crystal  symmetry  system  theory  remark  result  measured
GeSiO$_{4}$  P2$_{1}$  -  PBE  -  mean atomic volume 16.1 Å³ per atom  -
NbP  I4$_{1}$md  +1% isotropic strain within the (100) plane  PET-MAD-S 1.6 (machine-learned potential)  -  elastic strain energy 2.819 meV per atom; average of the two in-plane principal stresses (tension taken as positive) 2.782 GPa  -
In$_{2}$GaAl$_{3}$N$_{6}$  Cm  +1.5% isotropic strain within the (001) plane  PBEsol  -  unit-cell parameter a 12.21 Å; unit-cell edge length b 3.295 Å; lattice parameter c 7.629 Å; calculated density 5.209 g/cc; average distance from each atom to its closest neighbor 1.948 Å; shortest center-to-vertex distance in the N coordination polyhedron 1.884 Å  -
InGa3Al2P2As4  P1  P1 order with 50% unlike pairs  PBE+rVV10L  -  computed bandgap energy 1.04 eV  -
SnGeO$_{4}$  P$\bar{4}$2$_{1}$m  +3.38% shear, axes [100] and [001]  PBEsol  -  elastic strain energy 4.053 meV per atom; shear stress 3.533 GPa  -
TaInS2  P-6m2  -  PBEsol  -  formation enthalpy -1.03 eV/atom  -
In$_{2}$Ga$_{2}$P$_{3}$As  R3m  +3% isotropic strain within the (0001) plane  GW (G₀W₀@PBE)  -  computed bandgap energy 0.60 eV  -
ScGaAl$_{2}$N$_{4}$  P3m1  -1.5% isotropic strain within the (0001) plane  PET-OMat-S (machine-learned potential)  -  elastic strain energy 5.882 meV per atom; average of the two in-plane principal stresses (tension taken as positive) -5.446 GPa  -
Hf4Ti4Si5  Cmmm  -  MACE-MPA-0 (machine-learned potential)  doubtful: it relaxed to a cell whose proportions differ from the given one's by over 8%  wavenumber of the lowest-lying optical phonon at the Brillouin zone centre (negative if imaginary) -55.16 cm^-1  -
NaSbO$_{3}$  Cmcm  -  r2SCAN+D3(BJ)  doubtful: it includes the strain energy of another functional's geometry  formation enthalpy -1.82 eV/atom  -
Gd2O3  P-3m1  on the lattice of La2O3  B3LYP  -  computed bandgap energy 5.18 eV  unstrained Gd2O3 (Ia-3): band gap = 5.3 eV (approximate)
InGa$_{5}$As$_{5}$Sb  P3m1  +2.4% isotropic strain within the (0001) plane  LDA  -  elastic strain energy 11.42 meV per atom; average of the two in-plane principal stresses (tension taken as positive) 3.185 GPa  -
Sn$_{2}$GeSiO$_{8}$  I$\bar{4}$  +1.6% biaxial (110) strain at constant perpendicular cell length  HSE06@PBE  -  computed bandgap energy 3.04 eV  -
LaFeIn$_{2}$  Cmmm  -  MACE-MPA-0 (machine-learned potential)  -  B$_{0}$ 62 GPa  -
CdIn$_{2}$S$_{4}$  Aem2  -  PET-OMat-S (machine-learned potential)  -  mean atomic volume 27.1 Å³ per atom  CdIn2S4 (Fd-3m): volume = 22.48 Å³/atom (diffraction)
W$_{2}$GeSi$_{3}$  Amm2  -  PBEsol  -  mean atomic volume 13.7 Å³ per atom  -
Pb$_{2}$Sn$_{8}$Se$_{5}$Te$_{5}$  Cm  -  PET-MAD-S 1.6 (machine-learned potential)  -  G$_{VRH}$ 18.52 GPa; VRH Young's modulus 46.53 GPa; Poisson's ratio ν$_{H}$ in the Hill approximation 0.256; longitudinal wave velocity of the polycrystalline aggregate 2.958 km/s; transverse wave speed c$_{T}$ in a polycrystalline solid 1.694 km/s; Debye temperature Θ$_{D}$ from the average sound velocity 178.7 K  -
L10 NiFe  -  +3% biaxial (100) strain at constant perpendicular cell length  EAM (force field)  -  wavenumber of the lowest-lying optical phonon at the Brillouin zone centre (negative if imaginary) 166.0 cm^-1  -
LuSi$_{2}$NbO$_{8}$  I$\bar{4}$m2  -  PBE  -  hole conductivity effective mass (directional harmonic mean) 3.084 m₀  -
tetragonal SrZrO$_{3}$  -  -  PBE  -  computed bandgap energy 3.66 eV  -
AuNiIn  P63/mmc  -  SevenNet-0 (machine-learned potential)  -  mean atomic volume 16.5 Å³ per atom  -
PbSrTi$_{2}$O$_{6}$  Fm$\bar{3}$m  -  MACE-MPA-0+D3(BJ) (machine-learned potential)  without LO-TO splitting  maximum zone-center phonon frequency (no LO-TO splitting) 804 cm^-1  -
TaW3S6Te2  P-6m2  -  PBE+D3(BJ)  -  electronic density of states near the Fermi level (within about 0.4 eV) 0.211 states/eV per atom  -
hexagonal-diamond Ge  P63/mmc  started as lonsdaleite  RPBE  doubtful  G$_{VRH}$ 43.31 GPa; VRH Young's modulus 102.9 GPa; elastic stiffness coefficient c$_{11}$ 120.2 GPa; elastic stiffness coefficient c$_{12}$ 25.76 GPa; elastic stiffness coefficient c$_{13}$ 17.41 GPa; elastic stiffness coefficient c$_{33}$ 132.4 GPa  Ge (Fd-3m): shear modulus = 54.8 GPa, Young's modulus = 128 GPa
PtTiSi  F$\bar{4}$3m  -  WC  doubtful: it includes the strain energy of another functional's geometry  formation enthalpy -0.63 eV/atom  -
HgZnS2  Cm  +0.75% biaxial strain in the (010) plane  PBEsol  -  mean atomic volume 22.3 Å³ per atom  -
BaSrRu2O6  Fm-3m  -  MACE-MPA-0 (machine-learned potential)  -  wavenumber of the lowest-lying optical phonon at the Brillouin zone centre (negative if imaginary) -129.0 cm^-1  -
K$_{2}$PtBr$_{4}$  P4/mmm  +2.4% isotropic strain within the (001) plane  PBEsol  without LO-TO splitting  maximum zone-center phonon frequency (no LO-TO splitting) 232 cm^-1  unstrained K2PtBr4 (P4/mmm): highest zone-centre phonon = 232 cm⁻¹ (powder, far-infrared transmission)
In$_{2}$Ga$_{2}$P$_{3}$Sb  Amm2  -1.6% [100] uniaxial strain  PBE  -  mean atomic volume 25.7 Å³ per atom  -
In$_{4}$NPAs$_{2}$  R3m  -4.5% [0001] uniaxial strain, lateral dimensions fixed  LDA  -  computed bandgap energy 0.00 eV  -
In$_{3}$Ga$_{2}$AlP$_{6}$  C2  -  PBEsol  -  effective mass of electrons 0.11 m₀  -
SiWO$_{5}$  Pm  -  r2SCAN  doubtful  hole conductivity effective mass (directional harmonic mean) 3.855 m₀  -